Calculated properties

compound; symmetry; system; functional; result; experiment
ordered K0.5Na0.5Cl; Imma, No. 74; compare: mixture; PBEsol; "V_PBEsol 26.46 Å3/atom; PBEsol formation energy -1.895 eV atom⁻¹"; -
ordered Na0.5Li1.5SO4; P3, No. 143; -; r²SCAN; volume 11.0 Å3/atom; -
Bi2Ni3Se2; C2/m, No. 12; -; r²SCAN; "Fermi velocity (RMS average) 5.50 10⁵ m/s; ratio of the second-smallest to the smallest plasma frequency 1.2"; -
CdSrNa2Sb2; Pmc2_1, No. 26; -; r²SCAN; CBM effective mass 0.12 m_0; -
PbAgCl3; R3c, No. 161; -; r2SCAN, of the electrons alone, at long wavelengths; "n_max − n_min 0.074; refractive index 2.028"; -
CrSiP; C2/m, No. 12; -; r²SCAN; calculated direct band gap 0.42 eV; -
LiGa2CrF6; Fm-3m; -; r2SCAN+U; calculated E_gap 3.48 eV; -
ordered Na0.5Li0.5Br; Pmn2_1, No. 31; -; r²SCAN; "maximum thickness-mode coupling k_t² for longitudinal bulk acoustic waves 18.6 %; maximum longitudinal piezoelectric coefficient d33 40.1 pC/N; e33,max 0.56 C/m²; piezoelectric voltage coefficient g33 along the direction of its maximum 456.2 mV m/N; piezoelectric d coefficient for hydrostatic loading 13.7 pC/N; maximum shear piezoelectric coefficient 41.7 pC/N"; -
TiMoTc2; Fm-3m; -; r²SCAN; "ρ_calc 9.50 g/cc; energy above the convex hull of competing phases -50 meV/atom; cohesive energy 6.11 eV atom⁻¹; D(EF) 0.32 per eV per atom"; -
KGa3; I-4m2; -; r²SCAN; "calculated Kane energy at the minimum direct band gap 0.28 eV; calculated absorption onset relative to the band gap 0.11 eV"; -
PdTe2 (palladium ditelluride); P-3m1, No. 164; -; r²SCAN; "planar-surface αs 26 %; Q_LSP (−ε′/ε″) at 633 nm 0.98; reflectivity at 633 nm 77 %; light transmittance τv of a layer of thickness 10 nm under daylight illumination 22 %"; -
BaPoF6; R-3, No. 148; -; r²SCAN; enthalpy of formation -3.05 eV atom⁻¹; -
ordered LiHg0.5Cd0.5; Fm-3m, No. 225; pair: Cd Hg; PET-MAD, in a cluster expansion on structures that the potential relaxed and DFT didn't; "antisite concentration at 1000 K from a cluster expansion fitted to a machine-learned potential 50 %; chemical ordering energy from a cluster expansion fitted to a machine-learning potential -1 meV/atom"; -
ScRuAs; Pnma; -; PBE; volume 16.6 Å3/atom; -
PbCdYb; P6_3mc, No. 186; -; r²SCAN; enthalpy of formation -0.47 eV atom⁻¹; -
TlIO3 (thallium(I) iodate); R3m, No. 160; -; G0W0@r2SCAN (with r2SCAN's spin-orbit coupling added); "calculated minimum direct band gap (G0W0+SOC) 4.15 eV; smallest vertical gap minus band gap by single-shot GW including spin-orbit effects 0.00 eV"; -
BaPbC2O6; Pm, No. 6; -; r²SCAN; calculated E_gap 4.47 eV; -
CdHgLuLa; F-43m, No. 216; -; r²SCAN; volume 27.2 Å3/atom; -
Na4BaBi2Te; P4/mmm; -; r2SCAN+rVV10; "ρ_calc 4.82 g/cc; energy above the convex hull of competing phases 42 meV/atom; cohesive energy 2.63 eV atom⁻¹; D(EF) 0.07 per eV per atom"; -
NbO2I; Pnma, No. 62; -; r2SCAN+D4; calculated direct band gap 1.34 eV; -
SbF3; Pnma; -; r2SCAN+D3; volume 15.6 Å3/atom; SbF3 (Ama2): volume = 16.76 Å³/atom (diffraction)
Ti3Sb; Pm-3n; -; r²SCAN; volume 17.9 Å3/atom; volume = 17.76 Å³/atom (diffraction)
Ti3CaBa2O9; Amm2, No. 38; -; HSE06; calculated E_gap 3.68 eV; -
AuRbC4; R-3m, No. 166; -; r2SCAN+rVV10, from the optical spectrum; plasma frequency of the conduction electrons 3.52 eV; -